Calculated properties

Crystal; Space group; System; Functional; Remark; Result; experiment
Mg2AgCd; Fm-3m; -2% uniaxial strain along [111]; LDA; -; computed bandgap 0.00 eV; -
Ge2Sc2Te5; P-3m1, #164; uniaxially strained by -2.4% along [0001]; rev-vdW-DF2; -; "lattice constant a 4.192 Å; lattice constant c 16.65 Å; density 5.721 g/cm³; nearest-neighbor distance averaged over all atoms 2.911 Å; minimum first-shell coordination distance d_min of Te 2.841 Å; maximum distance from Te to its first-shell neighbors 3.055 Å"; -
AlCo2Ga; P4/mmm, #123; (100) plane strained biaxially by +1.6%; GGA-PBE; -; frequency of the lowest Γ-point optical mode (negative values denote imaginary frequencies) 176.2 cm⁻¹; -
cubic SrHfO3; Pm-3m; at 4.5 GPa; GGA-PBEsol; -; average volume per atom 13.5 Å^3/atom; -
Ge2SiSn; Cm, #8; uniaxially strained by -3% along [100]; GGA-PBE; -; average volume per atom 25.3 Å^3/atom; -
Ge2SSe2Sn2Te; Pm, #6; -; GGA-PBE; doubtful: it includes the strain energy of another functional's geometry; ΔH_f -0.25 eV per atom; -
BiNa6Sb; P-6m2, #187; uniaxially strained by +0.5% along [1-100]; LDA; -; average volume per atom 28.4 Å^3/atom; -
SiTa2; I4/mcm, #140; -; GGA-PBE; -; average volume per atom 16.3 Å^3/atom; -
Ga2LiNaTe4; P-421m, #113; -; PW91; doubtful: it includes the strain energy of another functional's geometry; energy relative to the ordered I-4 structure 106.4 meV/atom; -
O4ScTa; P-4m2, #115; -; SCAN; -; computed bandgap 2.98 eV; -
N2OTi2; Cmc21, #36; -; SevenNet-0 (machine-learned potential); -; "modulus of rigidity (Hill average) 24.06 GPa; Young's modulus E in the Hill approximation 60.86 GPa; Poisson's ratio (Hill) 0.265; polycrystalline longitudinal elastic wave velocity v_l 5.170 km s⁻¹; transverse elastic wave velocity in the polycrystal 2.923 km s⁻¹; elastic-constant Debye temperature T_D 380.3 K"; -
Al7InN8; Cm, #8; uniaxially strained by +0.8% along [100]; GGA-PBEsol; -; "lattice constant a 21.27 Å; cell parameter along the b axis 3.153 Å; lattice constant c 5.481 Å; density 3.893 g/cm³; nearest-neighbor distance averaged over all atoms 1.904 Å; minimum first-shell coordination distance d_min of In 2.068 Å"; -
Na3P; Fm-3m, #225; -; HSEsol; -; computed bandgap 1.31 eV; -
CaCu5-type LaNi5; P6/mmm; -; LAK; doubtful; average volume per atom 15.0 Å^3/atom; volume 14.42 Å³/atom (diffraction)
Ta3VO10; Pm; -; PET-MAD-S 1.6 (machine-learned potential); -; average volume per atom 13.4 Å^3/atom; -
PtS4Zr; -; two-dimensional crystal, uniaxially strained in-plane by +2%, normal to a shortest lattice vector, remaining dimensions unchanged; GGA-PBEsol; -; computed bandgap 0.82 eV; -
CuH3Sr; Pm-3m, #221; -; rVV10; -; density of states within about 0.2 eV of the Fermi energy 0.052 states/eV per atom; -
delafossite CuInO2; R-3m, #166; (0001) biaxial strain, ε_∥ = +2.25%, ε_⊥ = 0; PBE0; -; computed bandgap 2.07 eV; -
Y4AsO4Cl; P2/m; -1% uniaxial strain along [010]; LDA; -; electron band mass 0.62 m_0; -
AlO6Sc3; R3, #146; -; GGA-PBE; doubtful: it includes the strain energy of another functional's geometry; ΔH_f -3.50 eV per atom; -
HfMn2O9Sr3; P4mm, #99; (001) plane strained biaxially by -2.25%; r²SCAN; -; computed bandgap 0.00 eV; -
BaPbHf2O6; P4/mmm; -; GGA-PBEsol; -; "lattice constant a 4.132 Å; lattice constant c 8.259 Å; density 9.392 g/cm³; nearest-neighbor distance averaged over all atoms 2.231 Å"; -
HgMg5SSe3Te2; Cm, #8; (100) plane strained biaxially by -1.2%; PET-MAD-S 1.6 (machine-learned potential); -; average volume per atom 28.2 Å^3/atom; -
CCrMoSi; R3m, #160; -; SevenNet-l3i5 (machine-learned potential); without LO-TO splitting; highest optical phonon frequency at Γ 588 cm⁻¹; -